Computed values

| compound | symmetry | case | functional | result | lab value |
|---|---|---|---|---|---|
| Fe5Pt2 | C2/m, monoclinic | - | MACE-MPA-0 (machine-learned potential) | min. optical phonon freq. at Γ (imag. as negative) 86.10 cm⁻¹ | - |
| HfTe | P4/nmm, tetragonal | (001) plane strained biaxially by +2.4% | HISS | DOS within ~0.2 eV of EF 0.517 states/eV per atom; average band velocity magnitude at EF 3.074 10⁵ m/s | - |
| cubic ZrCuF6 | - | - | PBEsol+DMFT | maximum long-time d-shell magnetic moment in the paramagnetic phase 0.960 μ_B; instantaneous d-shell moment (maximum over sites) 0.982 μ_B | - |
| C6H6N4O2 | P-1, triclinic | (001) plane strained biaxially by +3% | rVV10 | V/N 9.3 Å3/atom | unstrained C6H6N4O2 (P-1): volume = 9.31 Å³/atom (153 K, diffraction) |
| CaRhCoP2 | I-4m2, tetragonal | (100) plane strained biaxially by -0.75% | DFT-r2SCAN | magnetic moment 0.21 Bohr magnetons per atom | - |
| SrLa2Ag3Au3 | P-62m, hexagonal | at the lattice parameters of SrLa2Cu3Ag3 | vdW-DF3-opt1 | DOS within ~0.2 eV of EF 0.598 states/eV per atom | - |
| NiCu2Mn2O6 | R3 | - | DFT-PBEsol | E_form -1.12 eV atom⁻¹ | - |
| NbCoNi2Al4 | P4/mmm, tetragonal | - | DFT-r2SCAN | V/N 13.1 Å3/atom | - |
| RuPt3 | P4/nmm, tetragonal | - | revTPSS | DOS within ~0.2 eV of EF 1.298 states/eV per atom | - |
| CdMnS2 | Cm, monoclinic | (100) plane strained biaxially by -0.5% | MACE-MPA-0 (machine-learned potential) | V/N 24.2 Å3/atom | - |
| C6H8O2 | C2/c, monoclinic | - | r2SCAN+rVV10 | V/N 8.6 Å3/atom | volume = 9.31 Å³/atom (150 K, diffraction) |
| Ta3Si5C8 | P3m1, trigonal | - | DFT-r2SCAN | V/N 11.8 Å3/atom | - |